DFT results

## Nb2S3Se (P-3m1), P-3m1 order with 5% unlike pairs
GFN1-xTB (tight binding) results
V/N: 16.6 Å3/atom

## GeSi$_{2}$O$_{6}$ (No. 21)
rigid-ion Morse (force field) results
V/N: 14.9 Å3/atom

## hafnium ditelluride (No. 164)
r²SCAN+rVV10 results
V/N: 30.8 Å3/atom

## TiTaAlC (No. 186)
MACE-MPA-0 (machine-learned potential) results
V/N: 14.1 Å3/atom

## ordered NbSSe$_{0.5}$Te$_{0.5}$ (No. 156)
PBE+D3(BJ) results
V/N: 20.8 Å3/atom

## hcp scandium (No. 194), under 6 GPa pressure
r2SCAN results
V/N: 22.7 Å3/atom
measured: Sc (P63/mmc) at ambient pressure: volume = 25.00 Å³/atom (diffraction)

## V$_{2}$InSe$_{2}$O$_{10}$ (No. 1)
PBE+U results
V/N: 15.8 Å3/atom

## TaNbO$_{5}$ (No. 6), under uniaxial strain of -1.5% in the [001] direction
PBE results
V/N: 14.0 Å3/atom

## BiAl3O6 (R3)
MACE-MPA-0 (machine-learned potential) results
V/N: 10.3 Å3/atom

## bct tin (No. 139)
PET-OMat-S (machine-learned potential) results
V/N: 27.8 Å3/atom
measured: volume = 29.51 Å³/atom (diffraction)

## Zr$_{2}$Ti$_{2}$CoPt (No. 12), (100) biaxial strain, ε = -1%
PET-OMat-S (machine-learned potential) results
V/N: 17.0 Å3/atom

## MnFeCo$_{3}$Ni$_{3}$ (No. 115), (001) biaxial strain, ε = +1%
SevenNet-0 (machine-learned potential) results
V/N: 11.0 Å3/atom